Computed values

full-Heusler Ru$_2$VGe | DFT-PBE | length of lattice vector a: 6.027 angstrom
UB4 (P4/mbm) | BEEF-vdW | mean atomic volume: 9.9 Å^3/atom; vs measured: volume 9.97 Å³/atom (diffraction)
CsCl-type YMg | optB86b-vdW | C$_{33}$: 52.8 GPa | C$_{44}$: 39.6 GPa | C$_{66}$: 39.6 GPa; vs measured: C44 39 GPa
KI (Fm-3m) | revTPSS | E$_{form}$: -1.56 eV/atom; vs measured: formation enthalpy -1.699 eV/atom (298 K)
wurtzite InN (P63mc) | MS2 | bulk elastic modulus: 136 GPa; vs measured: bulk modulus 139 GPa (wurtzite, X-ray)
CaFeSi$_2$O$_6$ (No. 15) | MS2 | magnetic moment: 0.00 μB/atom
CdI2-type ferrous iodide | rVV10 | E$_{form}$: -0.05 eV/atom; vs measured: formation enthalpy -105 kJ/mol, or -0.363 eV/atom (298 K)
catangasite (Ca$_3$Ga$_3$TaSi$_2$O$_{14}$) | vdW-DF-cx | bulk elastic modulus: 108 GPa
SrB$_4$O$_7$ (strontium tetraborate) (No. 31) | DFT-PBEsol | mean atomic volume: 8.4 Å^3/atom; vs measured: volume 8.37 Å³/atom (diffraction)
GaBr$_3$ (gallium(III) bromide) (No. 14) | optB86b-vdW | E$_{form}$: -0.78 eV/atom; vs measured: GaBr3 (phase not stated): formation enthalpy -92.4 kcal/mol (298 K)
C15 GdPt$_2$ | DFT (LDA) (remark: in its own antiferromagnetic order) | magnetic moment: 0.00 μB/atom; vs measured: saturation moment per atom 2.26 μB
Mn$_3$Ta$_2$O$_8$ (No. 88) | r²SCAN+D4 | length of lattice vector a: 11.205 angstrom | unit-cell parameter c: 9.777 angstrom; vs measured: a = 11.273 Å (tetragonal anion-deficient fluorite-related, 300 K, powder neutron diffraction)